Calculated properties

When Be2SSe (P-4m2) is calculated with GLLB-SC, the computed band-gap energy is 4.14 eV.

We ran HSE06 on orthorhombic Bi₂Se₂Te (Immm, orthorhombic) and found that its computed band-gap energy is 0.88 eV. When Bi2Se2Te (alloy, R-3m) is measured, the band gap is 0.25 eV (ARPES at 10-80 K).

We ran HSE06 on ZrCoAs (F-43m) (-2.4% biaxial strain in the (001) plane) and found that its computed band-gap energy is 1.86 eV.

We ran mTASK on rhombohedral ScInN₂ (R-3m, rhombohedral) and found that its computed band-gap energy is 2.92 eV.

We ran HSE06 on hexagonal RbBrF₂ (P6₃/mmc, hexagonal) (under +2.25% shear between [0001] and [1-100]) and found that its computed band-gap energy is 4.63 eV.

When CsErS2 (R-3m) (-1.2% biaxial strain in the (0001) plane) is calculated with r2SCAN0, the computed band-gap energy is 3.78 eV.

We ran SOGGA on HgTe (F-43m) (+2.4% biaxial strain in the (001) plane) and found that its computed band-gap energy is 0.00 eV. When unstrained HgTe (F-43m) is measured, the band gap is 0 eV (a semimetal, at an unstated temperature).

We ran TASK on rhombohedral TeSeO₆ (R-3, rhombohedral) (m/n superlattice, m = 1, n = 1) and found that its computed band-gap energy is 1.88 eV.

We ran GW (G0W0@HSE06) on trigonal CsAgSnCl₆ (P312, trigonal) (under +4.5% shear between [11-20] and [1-100]) and found that its computed band-gap energy is 4.89 eV.

When rhombohedral InGaN₂ (R3m, rhombohedral) is calculated with r2SCAN, the computed band-gap energy is 0.44 eV. Measurements on In0.5Ga0.5N (alloy, wurtzite, P63mc) find a band gap of 1.75 eV (film, 295 K, optical absorption).

When SnCGeSi5 (Pmm2) (+2.25% shear strain between [001] and [010]) is calculated with HSE06, the computed band-gap energy is 0.00 eV.

When trigonal Pb₂CoZnO₂Se₂ (P3m1, trigonal) is calculated with HISS (remark: not the ground state), the computed band-gap energy is 2.40 eV.

We ran HSE06 on In2Te (Cmcm) (+2% biaxial strain in the (100) plane, other dimensions held) and found that its computed band-gap energy is 0.00 eV.

When monoclinic Zn₃PI₃ (Pm, monoclinic) (uniaxially strained by -3.6% along [100]) is calculated with HSE06, the computed band-gap energy is 2.98 eV.

We ran HSE06 on orthorhombic strontium indate (SrIn₂O₄) (Cmcm, orthorhombic) and found that its computed band-gap energy is 2.96 eV. Experimentally, SrIn2O4 (orthorhombic, Pnma) has a band gap of 3.8 eV (powder, UV-vis diffuse reflectance).

We ran r2SCAN+SOC on rhombohedral Hf₃W₂ (R-3m, rhombohedral) and found that its computed band-gap energy is 0.00 eV.

When monoclinic hafnium(IV) nitride (Hf₃N₄) (C2/m, monoclinic) is calculated with r2SCAN-L, the computed band-gap energy is 1.19 eV. In experiments on Hf3N4 (I-43d), the band gap is 1.8 eV (at an unstated temperature, by x-ray absorption and emission).

We ran HSE06 on cubic Ca₂SiGeO₆ (Fm-3m, cubic) (in the unit cell of Sr₂SiGeO₆) and found that its computed band-gap energy is 3.11 eV.

When trigonal W₃MoS₂Se₆ (P3m1, trigonal) is calculated with HSE06+D3(BJ), the computed band-gap energy is 1.03 eV.

When tetragonal Ti₃Cu₂ (I4/mmm, tetragonal) (under 4 GPa) is calculated with HSEsol, the computed band-gap energy is 0.00 eV.

We ran HSE06 on BaPt3B2 (P6/mmm) (on the lattice of BaRh3B2) and found that its computed band-gap energy is 0.00 eV.

We ran HSE06 on orthorhombic Ti₅Ge (Cmmm, orthorhombic) (in the unit cell of Ti₅Sn) and found that its computed band-gap energy is 0.00 eV.

We ran HSE12s on monoclinic Pd₅Sn (C2/m, monoclinic) (biaxially strained by +3% in the (010) plane) and found that its computed band-gap energy is 0.00 eV.

When hexagonal Zr₃O (P6₃22, hexagonal) is calculated with HSE06, the computed band-gap energy is 0.00 eV.